{"compound": "LuInCl2Br4", "space_group": "C2, No. 5", "method": "rev-vdW-DF2", "V/N [A^3/atom]": 30.9}
{"compound": "Mg2NiAg", "space_group": "Fm-3m, No. 225", "method": "DFT-HSE06", "theoretical band gap [eV]": 0.00}
{"compound": "Ag6SnSO8", "space_group": "I4_1/amd, No. 141", "system": "+2% biaxial strain in the (110) plane", "method": "DFT-r2SCAN", "lattice parameter a [Å]": 7.068, "c [Å]": 18.95, "ρ [g/cm^3]": 6.503, "mean NN distance [Å]": 1.919, "shortest bond length from S to its first coordination sphere [Å]": 1.484, "distance from S to its farthest first-shell neighbor [Å]": 1.484}
{"compound": "Tl2O2ClBr", "space_group": "Pmm2, No. 25", "method": "rev-vdW-DF2", "remark": "doubtful", "hole effective mass (harmonic mean over directions) [m₀]": 1.641}
{"compound": "Ca2CoOsO6", "space_group": "I4/m, No. 87", "method": "DFT-PBEsol", "remark": "without LO-TO splitting", "highest-frequency Γ mode without LO–TO splitting [cm^-1]": 693}
{"compound": "Y3LuSc2O9", "space_group": "P3m1", "method": "MACE-MPA-0 (machine-learned potential)", "remark": "without LO-TO splitting", "highest-frequency Γ mode without LO–TO splitting [cm^-1]": 593}
{"compound": "AgZnTe2", "space_group": "Aem2, No. 39", "method": "BEEF-vdW", "remark": "doubtful: it includes the strain energy of another functional's geometry", "heat of formation [eV/atom]": -0.14}
{"compound": "Rb2AgCl", "space_group": "Cmcm, No. 63", "method": "DFT-PBEsol", "K_0 [GPa]": 12}
{"compound": "BaSrW2O8", "space_group": "I-4, No. 82", "method": "DFT-r2SCAN", "hole effective mass (harmonic mean over directions) [m₀]": 2.702}
{"compound": "Cs2PbF6", "space_group": "Fm-3m, No. 225", "method": "DFT-HSE06", "theoretical minimum direct energy gap [eV]": 5.837}
{"compound": "Rb2CaBr2I2", "space_group": "I4/mmm, No. 139", "method": "DD-r2SCANH", "theoretical minimum direct energy gap [eV]": 6.417}
{"compound": "SeOH2", "space_group": "Pca2_1, No. 29", "method": "revTPSS", "average electron effective mass [m₀]": 0.55}
{"compound": "CaBi2TiO6", "space_group": "P-6m2, No. 187", "method": "DFT-r2SCAN", "heat of formation [eV/atom]": -2.07}
{"compound": "Ba3SnHf2O9", "space_group": "P4/mmm", "system": "at 1.5 GPa", "method": "DFT-r2SCAN", "average electron effective mass [m₀]": 0.45}
{"compound": "In6AlGaPtO8", "space_group": "F-43m, No. 216", "method": "DFT-r2SCAN", "heat of formation [eV/atom]": -1.83}
{"compound": "Mn2C", "space_group": "P63/mmc", "method": "revTPSS", "V/N [A^3/atom]": 8.6}
{"compound": "KRb5Ag2Br4", "space_group": "C2/m, No. 12", "system": "-2.25% uniaxial strain along [100]", "method": "DFT-r2SCAN", "average electron effective mass [m₀]": 0.68}
{"compound": "Hg2Pb4SeTe5", "space_group": "P3m1, No. 156", "method": "DFT-PBEsol", "heat of formation [eV/atom]": -0.15}
{"compound": "Cr2HgN", "space_group": "Pmmn, No. 59", "method": "DFT-HSE06", "net magnetic moment μ [μB per atom]": 1.31}
{"compound": "palladium sulfide", "space_group": "P6_3/mmc, No. 194", "system": "+1% biaxial strain in the (0001) plane", "method": "DFT-r2SCAN", "V/N [A^3/atom]": 16.4, "observed": "unstrained PdS (P42/m): volume = 17.07 Å³/atom (diffraction)"}
{"compound": "Co2NiCu5", "space_group": "C2/m, No. 12", "method": "PET-OMat-S (machine-learned potential)", "remark": "without LO-TO splitting", "highest-frequency Γ mode without LO–TO splitting [cm^-1]": 278}
{"compound": "VRhTe", "space_group": "F-43m, No. 216", "method": "WC", "net magnetic moment μ [μB per atom]": 0.67}
{"compound": "Cs2NaVClF5", "space_group": "I4mm, No. 107", "method": "DFT-PBEsol", "theoretical band gap [eV]": 0.18}
{"compound": "lithium tetracyanoborate", "space_group": "P-43m, No. 215", "method": "PET-OMAD-S+D3(BJ) (machine-learned potential)", "longitudinal wave velocity of the polycrystalline aggregate [km/s]": 5.299, "isotropic aggregate V_S [km/s]": 1.293, "Θ_D (elastic) [K]": 173.8}